Computed values

formula	symmetry	measured	theory	V/N [Å3/atom]
SrPd3O4	Pm-3n	volume = 12.36 Å³/atom (diffraction)	r2SCAN meta-GGA	12.5
Ir2NaNi8Si2Sr6Zn3	P-3m1, No. 164	-	r2SCAN+rVV10	21.8
O16Si5Tl12	I-43m, No. 217	-	r2SCAN meta-GGA	18.7
Hf2GeTe2	R-3m	-	r2SCAN+D4	26.0
InK9N60Rb10	P1, No. 1	-	r2SCAN+rVV10	17.0
CuInP4Si4	P1, No. 1	-	r2SCAN meta-GGA	19.6
MgIn2SiAs4	I-42m	-	r2SCAN meta-GGA	25.9
BrFGa2La5Ni2PtSi3	R3m, No. 160	-	r2SCAN+rVV10	22.3
N11Tb6Zr6	R-3m, No. 166	-	r2SCAN meta-GGA	13.9
GeO2	Pbca, No. 61	GeO2 (P42/mnm): volume = 9.20 Å³/atom (diffraction)	r2SCAN meta-GGA	9.7
Sm3BiO6	Ia-3	-	HSEsol	16.1
Co3GaY2	P63/mmc, No. 194	-	r2SCAN meta-GGA	16.6
Ga2HfS2Se2	P-3m1, No. 164	-	r2SCAN meta-GGA	24.7
Al3GaTe4	P3m1, No. 156	-	r2SCAN+rVV10	31.0
Ga9Sb7Se9	P3m1, No. 156	-	r2SCAN+D4	28.3
H2Mn2Ni13O32Zn15	Cm, No. 8	-	r2SCAN+U	9.5